First-principles data

We ran r²SCAN on Zn2SbFe3O8 [R-3m, no. 166] and found that its density is 5.776 g/cm³, its mean distance to the nearest neighbour is 1.997 Å, its lattice constant a is 5.966 Å, its lattice constant c is 15.34 Å and its mean distance from the Fe site to its 6 nearest neighbours is 2.093 Å.

We ran r²SCAN on Cu4P3Te4 [P-1, no. 2] and found that its density is 5.654 g/cm³, its mean distance to the nearest neighbour is 2.359 Å, its lattice constant a is 6.598 Å, its lattice constant b is 7.396 Å, its lattice constant c is 11.16 Å and its mean distance from the Te site to its first shell of neighbours is 2.610 Å.

We ran r²SCAN on ordered Mg2Cd0.5Hg0.5BeSe4 [Pm, no. 6] and found that its density is 4.471 g/cm³, its mean distance to the nearest neighbour is 2.455 Å, its lattice constant a is 7.069 Å, its lattice constant b is 4.084 Å, its lattice constant c is 13.84 Å and its β of the conventional cell is 99.82 °.

We ran r²SCAN on TiV2Co [Immm] and found that its density is 6.626 g/cm³, its mean distance to the nearest neighbour is 2.494 Å, its lattice constant a is 2.991 Å, its lattice constant b is 3.988 Å, its lattice constant c is 8.767 Å and its mean distance from the Co site to its 8 nearest neighbours is 2.549 Å.

We ran GGA-PBEsol on InGaAlSb3 [P1, no. 1] (ordered Cm structure) and found that its density is 5.998 g/cm³ and its mean distance to the nearest neighbour is 2.735 Å.

When ordered Hf0.25Zr0.75CoFeIn [P-43m, no. 215] is calculated with r²SCAN, the density is 9.524 g/cm³, the mean distance to the nearest neighbour is 2.681 Å, the lattice constant a is 6.205 Å and the mean distance from the Fe site to its 8 nearest neighbours is 2.687 Å.

When CH4Sb2Te [P21212] (at 0.5 GPa) is calculated with r²SCAN+D3(BJ), the density is 3.349 g/cm³, the mean distance to the nearest neighbour is 1.790 Å and the mean distance from the Sb site to its 2 nearest neighbours is 1.725 Å.

We ran r²SCAN+D3(BJ) on PdTa2Se6 [C2/m, no. 12] and found that its density is 7.873 g/cm³, its mean distance to the nearest neighbour is 2.549 Å, its lattice constant a is 13.48 Å, its lattice constant b is 3.548 Å, its lattice constant c is 8.642 Å and its β of the conventional cell is 106.0 °. Measurements on PdTa2Se6 (C2/m) find a = 12.418, b = 3.369, c = 10.395 Å (layered monoclinic, single crystal, 100 K, synchrotron single-crystal XRD, on the paper's own axes).

When tungsten diselenide (WSe2) [R-3m, no. 166] is calculated with r²SCAN+rVV10, the density is 9.166 g/cm³, the mean distance to the nearest neighbour is 2.548 Å, the lattice constant a is 3.313 Å, the lattice constant c is 39.08 Å and the mean distance from the W site to its 6 nearest neighbours is 2.549 Å. When WSe2 (P63/mmc) is measured, the density is 9.2 g/cm³.

We ran GGA-PBEsol on Ni7Pt2 [P-31m, no. 162] and found that its density is 12.71 g/cm³, its mean distance to the nearest neighbour is 2.466 Å, its lattice constant a is 4.434 Å, its lattice constant c is 6.149 Å and its mean distance from the Pt site to its 12 nearest neighbours is 2.571 Å.

We ran r²SCAN on Sc3RhNi2Ge3 [Amm2, no. 38] and found that its density is 6.721 g/cm³, its mean distance to the nearest neighbour is 2.563 Å, its lattice constant a is 3.900 Å, its lattice constant b is 11.09 Å, its lattice constant c is 6.548 Å and its mean distance from the Ni site to its 12 nearest neighbours is 2.793 Å.

We ran HSE on ordered CaHf0.5Ti0.5O3 [P4/mbm, no. 127] and found that its density is 5.569 g/cm³, its mean distance to the nearest neighbour is 2.070 Å, its lattice constant a is 5.502 Å and its lattice constant c is 7.931 Å.

We ran r²SCAN on Pt3IrGe4 [C2/m, no. 12] and found that its density is 13.34 g/cm³, its mean distance to the nearest neighbour is 2.496 Å, its lattice constant a is 13.30 Å, its lattice constant b is 3.712 Å, its lattice constant c is 5.676 Å and its β of the conventional cell is 108.4 °.

We ran GGA-PBEsol on Nd2MnIr2 [C2/m, no. 12] and found that its density is 12.13 g/cm³, its mean distance to the nearest neighbour is 2.681 Å, its lattice constant a is 6.984 Å, its lattice constant b is 8.524 Å, its lattice constant c is 6.980 Å and its β of the conventional cell is 106.4 °.

We ran r²SCAN on Ta5W [P-3m1, no. 164] and found that its density is 17.05 g/cm³, its mean distance to the nearest neighbour is 2.827 Å, its lattice constant a is 4.641 Å, its lattice constant c is 5.686 Å and its mean distance from the W site to its 8 nearest neighbours is 2.831 Å.

When PbAl2HfO6 [Amm2, no. 38] is calculated with HSE, the density is 7.990 g/cm³, the mean distance to the nearest neighbour is 1.902 Å, the lattice constant a is 3.371 Å, the lattice constant b is 7.397 Å, the lattice constant c is 8.929 Å and the mean distance from the Hf site to its 8 nearest neighbours is 2.240 Å.